Simulation summary

crystal, space group, case, theory, remark, result, measured
Ba4CuAu3, P-6m2, -, DFT-HSE06, -, electronic DOS in a window of about ±0.4 eV centered on the Fermi energy 0.607 states/eV per atom; highest zone-center phonon frequency of the computed cell 117.1 cm^-1; mixing enthalpy with respect to P63/mmc BaCu and P63/mmc BaAu -15.55 meV atom⁻¹, -
CsRb2I3, P-3m1, -, DFT (LDA), -, elastic modulus C13 16.26 GPa; elastic modulus C33 21.48 GPa; elastic modulus C44 14.72 GPa; ν (Hill average) 0.324; longitudinal acoustic velocity (polycrystalline average) 2.599 km/s; shear sound speed (polycrystalline) 1.327 km/s, -
In3GaAl2Sb6, P3m1, -, DFT-PBEsol, -, formation energy from the elements -0.07 eV/atom, -
ZnO2, Pa-3, -, DD-r2SCANH, -, calculated band gap 5.41 eV, "ZnO2 (Pa-3): band gap 4.6 eV (nanostructure, optical absorption)"
CsBeSb, P-6m2, -, DFT-PBEsol, doubtful, electron band mass 0.37 m0, -
SiSe2 (silicon diselenide), Ibam, external pressure of 8 GPa, DFT (LDA), -, lowest optical-branch frequency at the BZ center (negative for an imaginary mode) 91.99 cm^-1, -
YScSe2, R-3m, -, DFT-HSE06, -, electronic DOS in a window of about ±0.2 eV centered on the Fermi energy 0.462 states/eV per atom; mean Fermi speed 7.279 10⁵ m/s, -
YPt4CuGa2, P4/mmm, in the YRh4CuGa2 lattice, AM05, -, calculated band gap 0.00 eV, -
RuPtGa2, Fm-3m, -, PBEsol+DMFT, -, largest paramagnetic-state d-shell local moment at long times 0.118 μ_B; maximum equal-time d-shell moment 1.432 μ_B; quasiparticle mass enhancement 1.117, -
LiSn2I5, C2, "[100] axis strained by +2%, remaining dimensions unchanged", mBEEF, -, uniaxial stress σ (positive in tension) 0.429 GPa, -
La2AlSbTe6, Cm, -, rVV10, -, hole eff. mass (directional harmonic avg.) 0.493 m0, -
L12 Pt3Sn, -, -1% equibiaxial strain in (001), PET-OMat-S (machine-learned potential), -, mean atomic volume 16.6 Å3/atom, unstrained Pt3Sn (Pm-3m): volume 16.00 Å³/atom (diffraction)
InGa4Al2As7, R3m, -, DFT-r2SCAN, -, lowest optical-branch frequency at the BZ center (negative for an imaginary mode) 34.33 cm^-1; average κ_L at room temperature 22.11 W/m-K; orientation-averaged phonon thermal conductivity at room temperature for isotopically pure material 22.37 W/m-K, -
MgS (magnesium sulfide), P4_2/mnm, +2% equibiaxial strain in (110), DFT-HSE06, -, calculated direct band gap 4.268 eV, -
CdSnSe2, P4/mmm, -, SevenNet-l3i5 (machine-learned potential), -, mean atomic volume 25.5 Å3/atom, -
ordered In0.5Al0.5Te, I4/mcm, -, PET-OMAD-S (machine-learned potential), -, B_0 26 GPa, -